{"formula": "orthorhombic TiNb2ON4", "sg": "Cmcm, no. 63", "xc": "r2SCAN", "net magnetization [μB per atom]": 0.00}
{"formula": "tetragonal sodium azide", "sg": "I4/mcm, no. 140", "xc": "PBEsol", "remark": "without LO-TO splitting", "maximum zone-center phonon frequency (no LO-TO splitting) [cm⁻¹]": 2115}
{"formula": "wurtzite magnesium telluride", "xc": "r2SCAN+rVV10", "atomic volume [Å3/atom]": 33.4, "experiment": "volume = 33.00 Å³/atom (diffraction)"}
{"formula": "TiNiB", "sg": "Cmcm", "xc": "r2SCAN", "spin polarization P of the electric current (P < 0 for minority spin) [%]": 0.0}
{"formula": "CsSn2Cl5", "sg": "I4/mcm", "xc": "r2SCAN+rVV10", "atomic volume [Å3/atom]": 30.0, "experiment": "volume = 30.91 Å³/atom (diffraction)"}
{"formula": "tetragonal K3Li2Au", "sg": "P4/nmm, no. 129", "xc": "r2SCAN", "width of the hyperbolic energy window [eV]": 0.00, "chroma C*": 8, "lightness L*": 92, "a* (CIE 1976 L*a*b*)": -1, "b*": 8, "smallest eigenvalue of the plasma frequency tensor [eV]": 3.90}
{"formula": "orthorhombic NaW3O9", "sg": "Pmmm, no. 47", "xc": "r2SCAN+rVV10", "crystallographic density D_x [g/cm³]": 6.86, "energy above the convex hull of competing phases [meV per atom]": 82, "cohesive energy per atom [eV per atom]": 6.27, "density of states at the Fermi energy [per eV per atom]": 0.23}
{"formula": "monoclinic SrY2Te4", "sg": "P2/m, no. 10", "xc": "DD-r2SCANH with spin-orbit coupling", "calculated bandgap [eV]": 1.44}
{"formula": "rhombohedral Li4Ir2PdPt2", "sg": "R-3m, no. 166", "xc": "r2SCAN+rVV10, from the Fermi surface", "direction-averaged plasma frequency [eV]": 6.07}
{"formula": "AgZnAlO3", "sg": "R3m", "xc": "r2SCAN", "crystallographic density D_x [g/cm³]": 6.08, "energy above the convex hull of competing phases [meV per atom]": 60, "cohesive energy per atom [eV per atom]": 4.68}
{"formula": "rhombohedral TlPb6S7", "sg": "R-3, no. 148", "xc": "PBEsol", "net magnetization [μB per atom]": 0.00}
{"formula": "huntite (CaMg3(CO3)4)", "xc": "r2SCAN", "atomic volume [Å3/atom]": 10.1, "experiment": "volume = 10.20 Å³/atom (diffraction)"}
{"formula": "Y2Zn6Ge3", "sg": "P-62m", "xc": "r2SCAN+rVV10", "largest principal value of the plasma frequency tensor [eV]": 2.59, "difference between the maximum and minimum plasma frequencies [eV]": 0.54}
{"formula": "tetragonal Hf2TaGe2", "sg": "P4/mbm, no. 127", "xc": "r2SCAN", "ΔE_f [eV per atom]": -0.71}
{"formula": "tetragonal AgNbMoO6", "sg": "P-421m, no. 113", "case": "gap: HSE06, wavelength: 589, thickness: 500", "xc": "r2SCAN with independent particles and HSE06's gap, at long wavelengths", "index of refraction n(λ → ∞) at the independent-particle level": 2.39, "IPA birefringence Δn(0) in the static limit": 0.065}
{"formula": "tetragonal LiLuS2", "sg": "I41/amd, no. 141", "xc": "r2SCAN", "calculated minimum direct energy gap [eV]": 2.37}
{"formula": "rhombohedral La2CCl", "sg": "R-3m, no. 166", "xc": "isotropic Eliashberg theory in PBEsol", "T_c (isotropic Migdal–Eliashberg) [K]": 0.3}
{"formula": "rhombohedral In2(CN2)3", "sg": "R-3c, no. 167", "xc": "HSE06", "calculated minimum direct energy gap [eV]": 3.37}
{"formula": "orthorhombic SiPCl", "sg": "Pmn21, no. 31", "xc": "r2SCAN+D4", "crystallographic density D_x [g/cm³]": 2.29}
{"formula": "tetragonal Ba3Mn2Cd4Sb6", "sg": "I4/mmm, no. 139", "xc": "r2SCAN+rVV10", "electron DOS mass [m₀]": 0.43, "minimum directional electron effective mass [m₀]": 0.17, "largest principal value of the conduction-band effective mass tensor [m₀]": 14.6, "energy separation to the next conduction band at the CBM [eV]": 0.19, "density of states effective mass of holes m_dh [m₀]": 1.75, "m_h* along the lightest direction [m₀]": 0.24}
{"formula": "orthorhombic Pd2GaSb", "sg": "Pmn21, no. 31", "case": "wavelength: 633, thickness: 10", "xc": "r2SCAN, for the best-conducting or the mean polarisation", "lowest plasmon energy ħω_p (highest-conductivity or averaged polarization) [eV]": 17.06}
{"formula": "quartz-type BAsO4", "sg": "P3121", "xc": "r2SCAN", "net magnetization [μB per atom]": 0.00}
{"formula": "rhombohedral AcInSe2", "sg": "R-3m, no. 166", "xc": "HSE06", "calculated minimum direct energy gap [eV]": 1.89}
{"formula": "hexagonal BaAlSn", "sg": "P-6m2, no. 187", "xc": "r2SCAN, for the best-conducting or the mean polarisation", "photon energy at which the imaginary part of the interband dielectric function reaches 1 (highest-conductivity polarization or polarization average) [eV]": 0.46}
{"formula": "monoclinic Lu2ZrF10", "sg": "P21, no. 4", "xc": "r2SCAN", "crystallographic density D_x [g/cm³]": 4.51, "cohesive energy per atom [eV per atom]": 5.98}
{"formula": "Nb4W5Sn", "sg": "P4/mmm", "case": "no spin", "xc": "r2SCAN", "ΔE_f [eV per atom]": 0.03}
{"formula": "monoclinic SrGeI4", "sg": "P21/m, no. 11", "xc": "DD-r2SCANH with spin-orbit coupling", "smallest vertical gap relative to the band gap E_g, both from DD-r2SCANH [eV]": 0.16}
{"formula": "hexagonal ScZrBe2C2", "sg": "P-6m2, no. 187", "xc": "r2SCAN", "r2SCAN electron-phonon resistivity at 300 K in the lowest-resistivity direction [μΩ cm]": 14.16, "ratio of the largest to the smallest principal resistivity calculated with r2SCAN": 1.23, "electrical resistivity due to phonon scattering at 77 K, calculated with Ziman's formula and the r2SCAN functional [μΩ cm]": 0.73, "phonon-limited (1/ρ)(dρ/dT) at T = 300 K from r2SCAN [% per K]": 0.50, "Drude mean free time of electrons at 300 K from the r2SCAN functional [fs]": 15.0, "plasma energy ħω_p (r2SCAN) [eV]": 4.49}
{"formula": "tetragonal FeRh4Ir", "sg": "P4/mmm, no. 123", "xc": "r2SCAN", "highest magnetic moment on any atom [Bohr magnetons]": 3.21, "μ_0M [T]": 0.00, "unsigned degree of spin polarisation at E_F [%]": 0.0, "min(E_non-FM) − E_FM [meV per magnetic atom]": -63}
{"formula": "tetragonal HoPd4Ge3", "sg": "P4/mmm, no. 123", "xc": "PBEsol", "fully quasi-harmonic average linear thermal expansivity at 300 K using the PBEsol functional [ppm/K]": 14.5, "PBEsol share of the thermal expansion from γ > 0 modes offset by γ < 0 modes at 300 K [%]": 0.0}
{"formula": "cubic Hf3Pt3Sb4", "sg": "I-43d, no. 220", "xc": "r2SCAN", "atomic volume [Å3/atom]": 20.8}
{"formula": "tetragonal Mg2SiTe4", "sg": "I-4, no. 82", "xc": "G₀W₀@r2SCAN (with r2SCAN's spin-orbit coupling added)", "calculated E_g^dir (G0W0+SOC) [eV]": 2.68, "calculated direct QP gap minus fundamental QP gap (G_0W_0, SOC included) [eV]": 0.22}